crystal, symmetry, system, functional, result, lab value
Hf2SnS4Se2, P3m1, -0.75% biaxial strain in the (0001) plane, DFT-LDA, calculated Eg^dir 0.993 eV, -
Pb3SSeTe, "Imm2, orthorhombic", -, HSE06 hybrid DFT, calculated Eg^dir 0.776 eV, -
Ag4GeS6Si, "Cm, monoclinic", at 8 GPa, DD-RSH-CAM, calculated Eg^dir 2.514 eV, -
GeS6SnZn2, "R3, rhombohedral", -, MS2, calculated Eg^dir 1.492 eV, -
tritin tetraoxide (Sn3O4), "P21/c, monoclinic", "+1.5% uniaxial strain along [001], other dimensions held", B3LYP, calculated Eg^dir 3.322 eV, -
rubidium hexafluorotantalate(V) (RbTaF6), "Cmme, orthorhombic", at 2.5 GPa, optB88-vdW, calculated Eg^dir 4.500 eV, -
hexagonal diamond Si, P63/mmc, +0.75% shear strain between [11-20] and [0001], r2SCAN meta-GGA, calculated Eg^dir 1.359 eV, "unstrained Si (Fd-3m): smallest direct gap = 3.4 eV (298 K, at Γ)"
Br2C6F4, "P21/c, monoclinic", -, rVV10, calculated Eg^dir 2.808 eV, -
Cl6GeK2, "I4/m, tetragonal", -, TPSSh, calculated Eg^dir 3.064 eV, -
Cd2Pb2S3Te, "P4mm, tetragonal", -, SCAN, calculated Eg^dir 0.875 eV, -
Ca6MoWO12, R-3, +1% uniaxial strain along [11-20], HSE06 hybrid DFT, calculated Eg^dir 4.155 eV, -
Al2Ga2NP3, "P3m1, trigonal", -1.5% uniaxial strain along [0001], DFT (PBEsol), calculated Eg^dir 0.203 eV, -
Mg4Te2I3Br, Cm, -, HISS, calculated Eg^dir 2.588 eV; orientationally averaged effective hole mass (harmonic average) 0.414 m0, -
CdPb3Se2Te2, R3m, -, MN12-SX, calculated Eg^dir 1.439 eV, -
Ba2BiNbO6, "C2/m, monoclinic", -, DD-r2SCANH, calculated Eg^dir 3.472 eV, "Ba2BiNbO6 (double perovskite, R-3): smallest direct gap = 3.24 eV (film, UV-vis transmission and reflection)"
Br4Cl2CsLiTe, "C2, monoclinic", at 4 GPa, evGW0@r2SCAN, calculated Eg^dir 4.162 eV, -
Cu4GeHg2S4Se4Si, "P1, triclinic", at 8 GPa, HSE06 hybrid DFT, calculated Eg^dir 1.325 eV, -
TlAt, Fm-3m, -, HLE17, calculated Eg^dir 2.773 eV, -
HgPbS3SeZn2, "Cm, monoclinic", -, TASK, calculated Eg^dir 2.207 eV, -
YNbO4, I41/amd, -, DD-r2SCANH, calculated Eg^dir 6.739 eV, YNbO4 (C2/c): band gap = 4.4 eV (transmittance)
iridium triiodide (IrI3), "R-3, rhombohedral", -, r2SCAN+rVV10, calculated Eg^dir 1.642 eV, -
BrIO8Rb2, "I-4m2, tetragonal", -, HSE06 hybrid DFT, calculated Eg^dir 4.705 eV, -
In2Ga4AlSb7, R3m, -, HSE06 hybrid DFT, calculated Eg^dir 0.479 eV, -
Cl10H6Pb4Si4, "P-1, triclinic", -1.2% uniaxial strain along [100], r2SCAN+D3(BJ), calculated Eg^dir 2.505 eV, -